First-principles data

formula & space group & theory & remark & atomic volume [A^3/atom] & experimental value \\
\hline
Fe$_{3}$C$_{2}$ & I4/mmm & SevenNet-l3i5 (machine-learned potential) & doubtful: it relaxed to a cell whose proportions differ from the given one's by over 8% & 9.3 & - \\
ZrNbC$_{2}$ & R-3m & SevenNet-l3i5 (machine-learned potential) & - & 12.2 & - \\
ordered Ba$_{0.5}$Sr$_{0.5}$TiO$_{3}$ & Cm & DFT (PBEsol) & - & 12.3 & - \\
rock salt potassium fluoride & - & DFT (PBE) & - & 19.9 & volume = 19.11 Å³/atom (diffraction) \\
B2 ZrOs & - & DFT (PBE) & - & 17.7 & volume = 17.37 Å³/atom (diffraction) \\
cubic niobium nitride & - & MACE-MPA-0 (machine-learned potential) & - & 11.0 & volume = 10.57 Å³/atom (diffraction) \\
TiNbO$_{4}$ & I-4m2 & DFT (PBE) & - & 12.6 & - \\
titanium dioxide-II & Pbcn & DFT (PBEsol) & - & 10.2 & TiO2 (P42/mnm): volume = 10.40 Å³/atom (diffraction) \\
YSc$_{2}$InN$_{4}$ & I-4m2 & PET-MAD-S 1.6+D3(BJ) (machine-learned potential) & - & 12.4 & - \\
zinc blende Si$_{0.5}$Ge$_{0.5}$ & - & DFT (PBE) & - & 22.1 & - \\
L12 AlFe3 & Pm-3m & MACE-MPA-0 (machine-learned potential) & - & 11.8 & - \\
SrPbS$_{2}$O$_{8}$ & Pmc2$_{1}$ & MACE-MPA-0 (machine-learned potential) & - & 13.7 & - \\
Li4HfZrO6 & C2 & DFT (PBE) & - & 10.3 & - \\
GeSiO4 & Cmmm & DFT (PBEsol) & - & 8.6 & - \\
Cd2STe & Pmn21 & PET-OMAD-S (machine-learned potential) & - & 29.1 & - \\
Al3GaO6 & Cm & MACE-MPA-0 (machine-learned potential) & - & 10.0 & - \\